{"formula": "PSN", "sg": "Amm2", "xc": "MACE-MPA-0 (machine-learned potential)", "compression modulus [GPa]": 93}
{"formula": "Ti4C3N", "sg": "R-3m", "case": "(0001) in-plane biaxial strain of +2.4%", "xc": "CHGNet 0.3.0 (machine-learned potential)", "energy difference ΔE with respect to the unstrained lattice [meV atom⁻¹]": 12.66, "mean in-plane stress (negative in compression) [GPa]": 8.153}
{"formula": "HoRhNi2Ge2", "sg": "Cmmm", "xc": "PBE", "unit cell dimension a [Å]": 5.251, "length of lattice vector b [Å]": 9.419, "lattice constant c [Å]": 3.778}
{"formula": "Zr4Al2CN", "sg": "P-3m1", "xc": "PET-OMat-S (machine-learned potential)", "Hill shear modulus [GPa]": 82.48, "Hill-averaged Young's modulus [GPa]": 202.3, "C11 [GPa]": 232.1, "C12 [GPa]": 75.21, "C13 [GPa]": 67.07, "C33 [GPa]": 227.0}
{"formula": "LaSc2RuO6", "sg": "R3", "case": "shear strain of +2.25% between the [0001] and [1-100] directions", "xc": "PBEsol", "maximum local spin moment [μ_B]": 0.588, "energy difference ΔE with respect to the unstrained lattice [meV atom⁻¹]": 0.830, "shear stress component [GPa]": 0.975}
{"formula": "WSSe", "sg": "P-3m1", "case": "uniaxial ε_[11-20] = +1.5%, ε⊥ = 0", "xc": "CHGNet 0.3.0+D3(BJ) (machine-learned potential)", "energy difference ΔE with respect to the unstrained lattice [meV atom⁻¹]": 1.737, "uniaxial stress (+ tensile, − compressive) [GPa]": 2.077}
{"formula": "yttrium oxyorthogermanate", "sg": "C2/c", "case": "(001) in-plane biaxial strain of -0.8%", "xc": "PBE", "unit cell dimension a [Å]": 14.81, "length of lattice vector b [Å]": 6.865, "lattice constant c [Å]": 10.68, "volumetric mass density [g cm⁻³]": 4.732, "⟨dNN⟩ [Å]": 1.930, "minimum distance from Ge to its nearest neighbors [Å]": 1.757, "measured": "Y2GeO5 (C2/c): b = 6.829 Å (300 K, powder XRD, on the paper's own axes); unstrained Y2GeO5 (phase not stated): density 4.83 g/cm³"}
{"formula": "LaNaOS", "sg": "P4/nmm", "xc": "PBE", "electron band mass [m₀]": 0.38}
{"formula": "NiFe", "sg": "Cm", "case": "+1% biaxial strain in the (001) plane", "xc": "PBE", "unit cell dimension a [Å]": 8.139, "length of lattice vector b [Å]": 3.581, "lattice constant c [Å]": 7.023, "volumetric mass density [g cm⁻³]": 8.312, "⟨dNN⟩ [Å]": 2.481, "minimum distance from Fe to its nearest neighbors [Å]": 2.468, "measured": "unstrained NiFe (tetrataenite, P4/mmm): density 8.28 g/cm³"}
{"formula": "Na4SiCO6", "sg": "C2", "xc": "MACE-MPA-0 (machine-learned potential)", "volume per atom [A^3/atom]": 13.3}
{"formula": "Hf2TiO6", "sg": "P-3m1", "xc": "r²SCAN", "volume per atom [A^3/atom]": 10.2}
{"formula": "YAg2", "sg": "I4/mmm", "xc": "PBE", "volumetric mass density [g cm⁻³]": 7.766, "⟨dNN⟩ [Å]": 3.046, "unit cell dimension a [Å]": 3.750, "lattice constant c [Å]": 9.262, "average distance from the Y site to its 10 nearest neighbors [Å]": 3.078, "measured": "a = 3.701, c = 9.201 Å (MoSi2 type)"}
{"formula": "SiGe9", "sg": "R3m", "xc": "SevenNet-0 (machine-learned potential)", "lowest zone-center optical phonon frequency (negative if imaginary) [cm-1]": 33.11}
{"formula": "chalcopyrite AgInSe2", "sg": "I-42d", "xc": "PBE", "volume per atom [A^3/atom]": 28.8, "measured": "volume 27.00 Å³/atom (diffraction)"}
{"formula": "Sn5SbAs6", "sg": "Cm", "xc": "PBE", "formation energy [eV atom⁻¹]": 0.02}
{"formula": "Zn2SnGeN4", "sg": "Pc", "xc": "HSE03", "calculated band gap [eV]": 1.68}